DFT results

Calculations on triclinic Sr24Hf6O35S in P1, no. 1 with r²SCAN yield a B0 of 92 GPa.
With r2SCANh, we obtain for Ag16HfSi7S24 in P1 a magnetization M of 0.00 Bohr magnetons per atom.
Calculations on a neutral La vacancy in LaAuSb2 in P4/nmm (La-rich) with r2SCAN+rVV10 yield a ΔEf of 5.13 eV.
Calculations on monoclinic Cu3Ni4GeV16O48 in C2, no. 5 with r²SCAN yield a theoretical density of 3.70 g/cm³, a ΔE vs. competing phases of 16 meV/atom, a crystal binding energy relative to isolated atoms of 5.60 eV atom⁻¹ and a density of states at the Fermi level of 0.15 per eV per atom.
With r2SCAN+rVV10, we obtain for rhombohedral La6TaO12 in R-3, no. 148 a magnetization M of 0.05 Bohr magnetons per atom.
Calculations on monoclinic BaRu2O8 in C2/m, no. 12 with r2SCAN+U yield an atomic volume of 16.4 Å³/atom.
With r²SCAN, we obtain for tetragonal HoRh2Ge2(001) surface in I4/mmm, no. 139 an electron work function of 2.77 eV.
With r2SCAN+rVV10, we obtain for AgMg2GaS4 in I-42m a theoretical density of 3.37 g/cm³, a ΔE vs. competing phases of 26 meV/atom and a crystal binding energy relative to isolated atoms of 3.89 eV atom⁻¹.
With r²SCAN, we obtain for tetragonal CdZn15Be16Te32(111) surface in I-4m2, no. 119 a surface energy per unit area of 0.35 J m⁻².
With G0W0 from r2SCAN, we obtain for tetragonal BeInAlTe4 in I-4, no. 82 a calculated electronic energy gap Eg in the G0W0 approximation of 2.12 eV.
With r2SCAN+rVV10, we obtain for the (012) surface of RbCuTe2 in P21/c a surface energy per unit area of 0.31 J m⁻².
Calculations on monoclinic Zr5O2N in C2/c, no. 15 with LDA yield a formation enthalpy of -2.08 eV atom⁻¹.
With r²SCAN, we obtain for hexagonal Zr5CuSb3 in P63/mcm, no. 193 a theoretical density of 7.86 g/cm³, a ΔE vs. competing phases of -60 meV/atom, a crystal binding energy relative to isolated atoms of 5.22 eV atom⁻¹ and a density of states at the Fermi level of 0.48 per eV per atom.
Calculations on the (102) surface of Mg2HfIn3 in P4/mmm with r²SCAN yield an electron work function of 3.94 eV.
In experiments on CoC2N4H2 (Pnnm), the volume is 10.48 Å³/atom (293 K, diffraction). With r2SCAN+rVV10, we obtain for CoC2N4H2 in Pnnm an atomic volume of 10.0 Å³/atom.
When PdS (P42/m) is measured, the formation enthalpy is -0.389 eV/atom. Calculations on vysotskite (PdS) in P42/m with r²SCAN yield a formation enthalpy of -0.47 eV atom⁻¹.
Calculations on Ba3Au3Zn in C2/m with r²SCAN yield a B0 of 34 GPa.
Calculations on monoclinic FeGa7Al24N32 in Cm, no. 8 with r²SCAN yield a B0 of 207 GPa.
With r²SCAN, we obtain for CsCl-type TmIr(111) surface a surface energy per unit area of 1.92 J m⁻².
Calculations on orthorhombic LaYO3 with HSE yield a calculated minimum vertical gap between the valence and conduction bands of 6.36 eV, a theoretical density of 6.04 g/cm³ and a ΔE vs. competing phases of 31 meV/atom.
With r²SCAN, we obtain for rhombohedral CsK(ClO4)2 in R-3m, no. 166 an ion-clamped dielectric constant (r²SCAN) of 2.18.
With r²SCAN, we obtain for hexagonal ScPtCd in P-62m, no. 189 a rigidity modulus of 16 GPa and a modulus of elasticity in tension of 46 GPa.
Calculations on tetragonal SrMoO4 with r²SCAN yield an electron polaron level below the CBM of 1.76 eV and an EST (electron) of 0.76 eV.
With r²SCAN, we obtain for triclinic GdWO4Br in P-1, no. 2 (remark: the magnetic order is undecided) a magnetization M of 0.00 Bohr magnetons per atom.